Calculated properties

Calculations on strontium zincate (SrZnO₂) (space group No. 62) with DD-r2SCANH with spin-orbit coupling yield a DD-r²SCANH Eg(min. direct) − Eg(fundamental) of 0.00 eV. With r2SCAN's bands fitted to HSE06's (with spin-orbit coupling), we obtain for hexagonal cadmium monosulfide (temperature: 900, bands: hse06, carriers: holes, doping: 19) an electronic band gap used (HSE06 hybrid functional, spin-orbit effects included) of 2.21 eV. With r2SCAN+rVV10, we obtain for HgMg₂SeS₂ (space group No. 36) a total magnetic moment per atom of 0.00 Bohr magnetons per atom. With r2SCANh, we obtain for ordered Mg₀.₅Cd₀.₅Se (space group No. 115) a static k value of 7.9. Calculations on CdErCsTe₃ (space group No. 63) (temperature: 300) with r2SCAN yield a r2SCAN BTE lattice thermal conductivity along c at 300 K of 0.83 W/m-K. With r2SCAN, we obtain for Cu₅Zr (space group No. 216) a formation enthalpy of -0.14 eV per atom. With PBEsol, we obtain for Ti₂GeC MAX phase a logarithmic average phonon frequency ω_log of 27.0 meV and a λ⟨ω²⟩ of 490 meV². With HSE06, we obtain for caesium hexafluorogermanate (Cs₂GeF₆) (space group No. 225) a cell volume per atom of 21.1 Å³/atom. Experimentally, it has a volume of 20.18 Å³/atom (diffraction). Calculations on the (110) surface of Al₅Te₄Se₄ (space group No. 216) with r2SCAN yield an E_surf of 0.17 J/m². With MPB, on r2SCAN with the gap of HSE06, we obtain for InAsSe₃ (space group No. 36) (remark: the shortest wavelength that was tried) a shortest wavelength with anomalous dispersion in a waveguide of 1200 nm. Calculations on Gd4O4Se3 (space group Amm2) with r2SCAN+rVV10 yield a cell volume per atom of 18.4 Å³/atom. With r2SCAN, we obtain for the (001) surface of AgZn2InPo4 (space group I-42m) an E_surf of 0.26 J/m². Calculations on Ga₂SrP₂ (space group No. 166) with HSE06 yield a calculated smallest valence-to-conduction band separation at the same k-point of 1.03 eV. Calculations on V₄MgCu₃O₁₄ (space group No. 1) with r2SCAN+U yield a ρ of 3.64 g/cm3 and an E_compound − E_competing phases of 4 meV/atom. With r2SCAN+U, we obtain for Ti₅Pb₅O₁₄ (space group No. 1) a formation enthalpy of -2.43 eV per atom. With AMSET (on r2SCAN's bands), we obtain for orthorhombic strontium cerium oxide an electron mobility in the photodiode of 0.3 cm²/Vs and a mobility μp of holes in the photodiode material of 3.7 cm²/Vs.